DFT results

| formula | symmetry | case | functional | volume [Å³/atom] | observed |
|---|---|---|---|---|---|
| CoAsTe | Pmn21 | - | LDA | 17.7 | - |
| tetragonal NOClF$_4$ | I4cm | at 4.5 GPa | HSE06+D3 | 12.4 | - |
| cubic ZrFeRhGa | F$\bar{4}$3m | at 9 GPa | PET-OMAD-S (machine-learned potential) | 13.7 | - |
| orthorhombic TlCu$_2$NbS$_4$ | Ama2 | - | HSE06 | 25.2 | - |
| cubic Li$_2$O | Fm$\bar{3}$m | - | r2SCAN | 8.0 | volume 8.19 Å³/atom (diffraction) |
| TiNiPtAl | F-43m | at 8 GPa | PBEsol | 13.2 | - |
| phi-AgIn2 | I4/mcm | -3% biaxial strain in the (110) plane | r²SCAN+D4+SOC | 21.7 | unstrained AgIn2 (I4/mcm): volume 22.17 Å³/atom (diffraction) |
| tetragonal Pd$_8$Al | I4/mmm | - | HSE12 | 14.7 | - |
| tetragonal CuLu$_3$Sb$_2$Te$_2$ | P$\bar{4}$m2 | - | SOGGA | 34.3 | - |
| orthorhombic TaNb$_5$ | Cmmm | - | TPSS | 18.1 | - |
| rhombohedral Zr$_2$GaN | R$\bar{3}$m | - | r²SCAN+D3(BJ)-ATM | 15.9 | - |
| VWIr2 | Cmmm | - | optB86b-vdW | 14.4 | - |
| orthorhombic ZnGaSnSb$_3$ | Imm2 | - | r2SCAN | 30.8 | - |
| hexagonal RbKNaSb | P6$_3$mc | - | LDA | 36.2 | - |
| rhombohedral CdSiBr$_6$ | R$\bar{3}$ | - | PBEsol | 26.4 | - |
| rhombohedral Mg$_2$YSbO$_6$ | R$\bar{3}$ | - | r2SCAN | 12.5 | - |
| monoclinic TiZn$_5$ | P2/m | - | r2SCAN | 14.4 | - |
| monoclinic Mg$_2$Zn$_2$Se$_3$S | C2 | - | PET-OMat-S (machine-learned potential) | 24.3 | - |
| rhombohedral Ti$_4$CN$_3$ | R$\bar{3}$m | - | vdW-DF3-opt2 | 9.6 | - |
| OsB | P-6m2 | - | SG4 | 10.2 | - |
| MgCd2Hg2Se5 | Imm2 | - | LDA | 27.5 | - |
| tetragonal scheelite BiVO$_4$ | I4$_1$/a | -1% equibiaxial strain in (001) | PBEsol | 12.5 | unstrained BiVO4 (Pbcn): volume 13.46 Å³/atom (diffraction) |
| monoclinic LaYBiTe | Cm | - | PET-MAD-S 1.6 (machine-learned potential) | 32.9 | - |
| hexagonal diamond Sn | - | - | PBEsol | 34.9 | Sn (I41/amd): volume 27.05 Å³/atom (diffraction) |